Computed values

According to vdW-DF-C09, an isolated sheet of CdI2-type VTe₂ (1 monolayer) has a work function φ of 4.76 eV. Experimentally, VTe2 (P-3m1) has a work function of 4.7 eV (film, 1 layer, (001) face, 300 K, synchrotron photoemission).

According to r²SCAN, a neutral Ta-site vacancy (VTa) in TiTaNb₂N₄ (P3m1, #156) (pure-element reservoirs, 32-atom supercell) has an energy of formation of 3.50 eV.

At the GGA-PBE level, a thin (001)-oriented layer of Ru (film thickness ~10 Å) shows a work function φ of 4.83 eV.

According to LDA, the (001) surface of Ta2O5 (C2/m) (6.9 Å film) has an electron affinity χ of 4.19 eV. Experimentally, Ta2O5 (phase not stated) has an electron affinity of 3.3 eV.

At the PET-OMat-S (machine-learned potential) level, the (101̄0) surface plane of Mn₃Ir (P6₃/mmc, #194) (4.4 Å thick) shows a surface formation energy of 2.65 J m-2.

According to LDA (VWN), an isolated sheet of SnSSe (P3m1, #156) (3L) has a calculated minimum direct band gap of 0.913 eV.

At the rev-vdW-DF2 level, a sheet of 2H-WTe2 (P63/mmc) (2 layers) shows a cleavage energy of 0.38 J m-2.

According to LDA, a sheet of Sn4S2TeSe (remark: doubtful) has an E_vac − E_VBM of 4.51 eV.

At the GGA-PBE level, rutile-type RuO₂ shows an a-axis length of 4.520 Å, a unit cell dimension c of 3.118 Å, a mass density of 6.935 g cm⁻³, a ⟨d_NN⟩ of 1.954 Å and a minimum distance between any two atoms of 1.954 Å. Measurements on RuO2 (P42/mnm) find a = 4.51, c = 3.11 Å (tetragonal) and a density of 6.97 g/cm³ (rutile).

At the r²SCAN level, the (100) surface plane of SnGeO₄ (P4̄2₁m, #113) (9.2 Å thick) (remark: doubtful: it includes the strain energy of another functional's geometry) shows a surface formation energy of 1.31 J m-2.

According to PBE0@PBE, GaAl₂P₃ (Imm2, #44) has a calculated energy gap of 2.94 eV.

According to GGA-PBEsol, FeSi-type AuBe has a density of states N(E) averaged over approximately E_F ± 0.4 eV of 0.212 states/eV per atom.

At the HSE level, the (010) surface plane of orthorhombic CsPbBr₃ (4.5 Å thick) shows an E_vac − E_VBM of 6.96 eV. Measurements on CsPbBr3 (orthorhombic perovskite, Pnma) find an ionisation energy of 6.53 eV (film, UPS with fitted band onset).

According to HSEsol, a thin (101̄0)-oriented layer of TaNb₂N₃ (film thickness ca. 7 Å, Miller–Bravais indices {11-20} in the hexagonal parent, C substitution at the outermost N positions) has a calculated energy gap of 0.00 eV.

At the SevenNet-0 (machine-learned potential) level, Sc₆GaB₂Al₃N₁₂ (P31m, #157) shows a highest zone-center phonon frequency of the computed cell of 983.7 cm⁻¹.

At the vdW-DF-C09 level, a neutral H interstitial in AlBAsSb (R3m) (28-atom cell) shows a net spin magnetization integrated over the cell of 1 Bohr magnetons and a largest atomic spin magnetic moment of 0.407 Bohr magnetons.

At the GGA-PBE level, the (110) surface of Ta3Mo3N4 (P4mm) (8.6 Å film) shows a surface formation energy of 2.02 J m-2.

At the GGA-PBEsol level, Na substituting for Li (site 1 of 2) in Li2ScInO4 (I-4m2) (1 in 8) shows an a-axis length of 4.258 Å, a unit cell dimension c of 9.403 Å, an average bond length at the dopant site (4 nearest neighbors) of 2.245 Å and a volumetric strain based on volume per atom of 1.782 %.

According to PBE0, H on the O site (HO) (site 5 of 7) in Na₂Mn₃O₇ (P1̄, #2) (substitution level 1/14) (remark: doubtful) has a calculated largest E_g near the Fermi energy of 2.498 eV.

According to GGA-PBE, TaNb3C4 (Pm-3m) (remark: doubtful) has a density of states N(E) averaged over approximately E_F ± 0.4 eV of 0.353 states/eV per atom.

According to r2SCAN+D3(BJ), WTiS₄ (Imma, #74) has a density of states N(E) averaged over approximately E_F ± 0.4 eV of 0.464 states/eV per atom.

According to GGA-PBEsol, a neutral Mo-site vacancy (VMo) in WMoN₂ (P3m1, #156) (pure-element reservoirs, 36-atom supercell) has an energy of formation of 1.96 eV.

At the GGA-PBE level, the (11-20) surface of PbSnSe2 (R-3m) (6.5 Å film) shows a ⟨d_NN⟩ of 2.937 Å, a slab thickness between the outermost nuclei of 4.125 Å and a minimum distance between any two atoms of 2.893 Å.

According to AM05, Zn on the Mg site (ZnMg) in a sheet of MgI₂ (substitution level 1/12) has an E_vac − E_VBM of 6.38 eV.

According to PET-MAD-S 1.6 (machine-learned potential), WSnS₂Te₂ (Imm2, #44) has an arithmetic mean of the Voigt and Reuss shear moduli of 17.42 GPa and an E_VRH of 43.82 GPa.

According to r2SCAN+rVV10, Sn on the Sb site (SnSb) in Bi₄Sb₂Te₉ (P1̄, #2) (substitution level 1/4) has a calculated largest E_g near the Fermi energy of 0.388 eV and a calculated occupied-unoccupied gap of 0.000 eV.

According to HSE, a neutral N-site vacancy (VN) (site 3 of 6) in InAl₂N₃ (Cm, #8) (supercell of 36 atoms) has a calculated largest E_g near the Fermi energy of 2.926 eV and a calculated occupied-unoccupied gap of 0.000 eV.

According to PW91, the (110) surface plane of ZrTiO₄ (C2/m, #12) (10.9 Å thick) (remark: doubtful: it includes the strain energy of another functional's geometry) has a surface formation energy of 0.59 J m-2.

According to r²SCAN, neutral antisite Au on the Ni sublattice (AuNi) (next to 1 Au, 3 Cu, 6 Ni and 4 Sn) in Ni₄AuCuSn₂ (R3̄m, #166) (supercell of 32 atoms) has a density of states N(E) averaged over approximately E_F ± 0.4 eV of 0.466 states/eV per atom.

At the LDA level, an isolated sheet of HfTi₃N₄Cl₄ (Cmm2, #35) (2L) (remark: doubtful) shows an electron affinity χ of 6.14 eV.

At the HSE06@PBE level, the (112̄0) surface plane of CdZnSSe (R3m, #160) (6.1 Å thick) shows an E_vac − E_VBM of 6.47 eV.

According to HSE, ZrSnS₄ (P2/m, #10) has a calculated minimum direct band gap of 1.332 eV.